Calculated properties

r2SCAN predicts that SrAg2GeS2Se2 [C2] has a lattice constant a of 10.48 Å, a lattice constant b of 6.946 Å, a lattice constant c of 7.124 Å, a density of 5.129 g/cm³, a mean distance to the nearest neighbour of 2.449 Å and a β of the conventional cell of 131.7 °.
r2SCAN gives HfRuIrAl [F-43m] (uniaxially strained by +2% along [111]) a lattice constant a of 6.262 Å, a density of 13.50 g/cm³, a mean distance to the nearest neighbour of 2.694 Å, a shortest distance from Al to its first shell of neighbours of 2.693 Å, a longest distance from Al to its first shell of neighbours of 2.767 Å and a mean transverse strain of -0.524 %.
r2SCAN predicts that CaSbO2Cl [P21/m] has a lattice constant a of 6.452 Å, a lattice constant b of 4.022 Å, a lattice constant c of 7.620 Å, a density of 3.984 g/cm³, a mean distance to the nearest neighbour of 2.221 Å and a β of the conventional cell of 104.8 °.
r2SCAN gives Hg8S6TeSe [Pm] a lattice constant a of 6.985 Å, a lattice constant b of 8.528 Å, a lattice constant c of 7.397 Å, a density of 7.550 g/cm³, a mean distance to the nearest neighbour of 2.588 Å and a β of the conventional cell of 90.08 °.
HSE06 predicts that Zn3Cd2In2S8 [F222] ((001) in-plane biaxial strain of -2.4%) has a lattice constant a of 10.76 Å, a lattice constant b of 10.92 Å, a lattice constant c of 11.71 Å, a density of 4.377 g/cm³, a mean distance to the nearest neighbour of 2.365 Å and a shortest distance from Zn to its first shell of neighbours of 2.299 Å.
r2SCAN gives BaPdO3 [P63mc] a lattice constant a of 5.720 Å, a lattice constant c of 5.325 Å, a density of 6.421 g/cm³, a mean distance to the nearest neighbour of 2.163 Å, a shortest distance from O to its first shell of neighbours of 2.007 Å and a longest distance from O to its first shell of neighbours of 2.020 Å.
r2SCAN gives Y2InSn [Amm2] a lattice constant a of 4.296 Å, a lattice constant b of 4.555 Å, a lattice constant c of 11.40 Å, a density of 6.123 g/cm³ and a mean distance to the nearest neighbour of 3.041 Å.
r2SCAN predicts that Nb2Pd3 [Immm] (uniaxially strained by +1.5% along [010]) has a lattice constant a of 2.778 Å, a lattice constant b of 4.057 Å, a lattice constant c of 14.11 Å, a density of 10.55 g/cm³, a mean distance to the nearest neighbour of 2.752 Å and a shortest distance from Nb to its first shell of neighbours of 2.746 Å.
r2SCAN predicts that Mg2CdZnO4 [Cm] has a lattice constant a of 12.05 Å, a lattice constant b of 3.341 Å, a lattice constant c of 5.785 Å, a density of 4.691 g/cm³, a mean distance to the nearest neighbour of 1.992 Å and a β of the conventional cell of 118.1 °.
r2SCAN gives TaNO [C2/m] (-2.4% biaxial strain in the (001) plane) a lattice constant a of 12.75 Å, a lattice constant b of 3.764 Å, a lattice constant c of 6.808 Å, a density of 8.976 g/cm³, a mean distance to the nearest neighbour of 1.922 Å and a shortest distance from Ta to its first shell of neighbours of 1.887 Å. Experimentally, TaNO (C2/m) has a = 12.931, b = 3.874, c = 6.698 Å (powder X-ray diffraction, on the paper's own axes).
r2SCAN gives MgSnF6 [R-3] (remark: doubtful: two programs disagree under PBEsol) a lattice constant a of 5.198 Å. Measurements on it find a = 5.31, c = 13.58 Å (LiSbF6 type).
HSE06 predicts that InAlPSb [P2221] has a lattice constant a of 6.015 Å, a lattice constant b of 6.023 Å, a lattice constant c of 6.000 Å, a density of 4.500 g/cm³, a mean distance to the nearest neighbour of 2.528 Å and a mean distance from In to its 4 nearest neighbours of 2.679 Å.
r2SCAN gives CuPt-ordered GaAlAs2 [R3m] a lattice constant a of 4.012 Å, a lattice constant c of 19.65 Å, a density of 4.485 g/cm³, a mean distance to the nearest neighbour of 2.455 Å, a shortest distance from Ga to its first shell of neighbours of 2.458 Å and a longest distance from Ga to its first shell of neighbours of 2.459 Å.
r2SCAN gives Nb2W2MoC5 [P3m1] a lattice constant a of 2.962 Å, a lattice constant c of 14.26 Å, a density of 10.88 g/cm³ and a mean distance to the nearest neighbour of 2.201 Å.
r2SCAN gives RbBrF [I4/mmm] a lattice constant a of 4.040 Å, a lattice constant c of 19.65 Å, a density of 3.819 g/cm³, a mean distance to the nearest neighbour of 2.540 Å and a mean distance from Rb to its 5 nearest neighbours of 2.847 Å.
r2SCAN gives CsRbSbF5 [Amm2] ((100) in-plane biaxial strain of -0.8%) a lattice constant a of 7.015 Å, a lattice constant b of 6.504 Å, a lattice constant c of 14.04 Å, a density of 4.510 g/cm³, a mean distance to the nearest neighbour of 2.271 Å and a shortest distance from Rb to its first shell of neighbours of 2.810 Å.
r2SCAN+rVV10 predicts that Zr3SSeTe4 [P3m1] (+2% biaxial strain in the (0001) plane) has a lattice constant a of 3.976 Å, a lattice constant c of 19.42 Å, a density of 5.589 g/cm³, a mean distance to the nearest neighbour of 2.797 Å, a shortest distance from S to its first shell of neighbours of 2.593 Å and a longest distance from S to its first shell of neighbours of 2.593 Å.
r2SCAN gives YPd2Al [P63/mmc] a lattice constant a of 4.349 Å, a lattice constant c of 9.139 Å, a density of 7.293 g/cm³, a mean distance to the nearest neighbour of 2.698 Å, a shortest distance from Y to its first shell of neighbours of 2.965 Å and a longest distance from Y to its first shell of neighbours of 2.993 Å. Experimentally, it has a = 4.339, c = 9.105 Å (single crystal, single-crystal X-ray diffraction).
r2SCAN predicts that Ag3NbS2Se2 [Cmm2] has a lattice constant a of 8.457 Å, a lattice constant b of 8.861 Å, a lattice constant c of 6.124 Å, a density of 4.622 g/cm³, a mean distance to the nearest neighbour of 2.444 Å and a mean distance from Se to its 4 nearest neighbours of 2.597 Å.
r2SCAN predicts that Ca2Ge [Fm-3m] has a lattice constant a of 7.180 Å, a density of 2.742 g/cm³, a mean distance to the nearest neighbour of 3.109 Å, a shortest distance from Ge to its first shell of neighbours of 3.109 Å and a longest distance from Ge to its first shell of neighbours of 3.109 Å.
r2SCAN+D3(BJ) predicts that Zr3SSe5 [P3m1] (at 1 GPa) has a lattice constant a of 3.749 Å, a lattice constant c of 17.99 Å, a density of 5.313 g/cm³, a mean distance to the nearest neighbour of 2.654 Å, a shortest distance from Zr to its first shell of neighbours of 2.562 Å and a longest distance from Zr to its first shell of neighbours of 2.693 Å.
r2SCAN predicts that LaPtSn [P-6m2] ((11-20) in-plane biaxial strain of -1.2%) has a lattice constant a of 4.670 Å, a lattice constant c of 3.894 Å, a density of 10.09 g/cm³, a mean distance to the nearest neighbour of 2.892 Å, a shortest distance from Pt to its first shell of neighbours of 2.714 Å and a longest distance from Pt to its first shell of neighbours of 2.715 Å.
r2SCAN+D3(BJ) predicts that PtSnS2Se2 [Pm] (pressure: 6 GPa) has a lattice constant a of 5.104 Å, a lattice constant b of 3.663 Å, a lattice constant c of 6.301 Å, a density of 7.554 g/cm³, a mean distance to the nearest neighbour of 2.451 Å and a mean distance from the Pt site to its 6 nearest neighbours of 2.445 Å.
PBEsol gives PbCd2Te3 [Cc] (remark: doubtful) a lattice constant a of 7.752 Å, a lattice constant b of 15.56 Å, a lattice constant c of 7.687 Å and a β of the conventional cell of 107.8 °.
r2SCAN predicts that TaVNi6 [Cmmm] (uniaxially strained by +1% along [100]) has a lattice constant a of 5.070 Å, a lattice constant b of 7.226 Å, a lattice constant c of 5.025 Å, a density of 10.54 g/cm³, a mean distance to the nearest neighbour of 2.478 Å and a shortest distance from V to its first shell of neighbours of 2.512 Å.
HSE06 gives HgSe [P3221] (uniaxially strained by -1.5% along [1-100]) a lattice constant a of 4.489 Å, a lattice constant c of 9.946 Å, a density of 7.948 g/cm³, a mean distance to the nearest neighbour of 2.487 Å, a shortest distance from Se to its first shell of neighbours of 2.486 Å and a longest distance from Se to its first shell of neighbours of 2.489 Å. Measurements on unstrained HgSe (tiemannite, F-43m) find a density of 8.266 g/cm³.
r2SCAN predicts that V2SiMoC4 [P3m1] has a lattice constant a of 3.146 Å, a lattice constant c of 10.71 Å, a density of 4.958 g/cm³, a mean distance to the nearest neighbour of 1.918 Å, a shortest distance from V to its first shell of neighbours of 1.889 Å and a longest distance from V to its first shell of neighbours of 2.030 Å.
r2SCAN predicts that CaO [P63/mmc] ((0001) in-plane biaxial strain of +1.5%) has a lattice constant a of 3.357 Å, a lattice constant c of 5.788 Å, a density of 3.297 g/cm³, a mean distance to the nearest neighbour of 2.419 Å, a shortest distance from Ca to its first shell of neighbours of 2.419 Å and a longest distance from Ca to its first shell of neighbours of 2.419 Å. Experiment gives unstrained CaO (Fm-3m) a density of 3.35 g/cm³ (theoretical density).
r2SCAN predicts that Sc3Pd2Cu [P4/mmm] has a lattice constant a of 3.288 Å, a lattice constant c of 9.755 Å, a density of 6.476 g/cm³ and a mean distance to the nearest neighbour of 2.827 Å.
r2SCAN+D3(BJ) gives GaAlS3 [Cmc21] a lattice constant a of 3.594 Å, a lattice constant b of 18.47 Å, a lattice constant c of 5.864 Å, a density of 3.291 g/cm³, a mean distance to the nearest neighbour of 2.275 Å and a mean distance from S to its 3 nearest neighbours of 2.355 Å.
PBEsol predicts that In2BP3 [I-4m2] ((001) in-plane biaxial strain of -2.4%) has a lattice constant a of 3.656 Å, a lattice constant c of 17.48 Å, a density of 4.737 g/cm³, a mean distance to the nearest neighbour of 2.280 Å, a shortest distance from B to its first shell of neighbours of 2.098 Å and a longest distance from B to its first shell of neighbours of 2.098 Å.
r2SCAN gives Sn3Ge2Si [P3m1] a lattice constant a of 4.307 Å, a lattice constant c of 10.55 Å, a density of 5.188 g/cm³ and a mean distance to the nearest neighbour of 2.629 Å.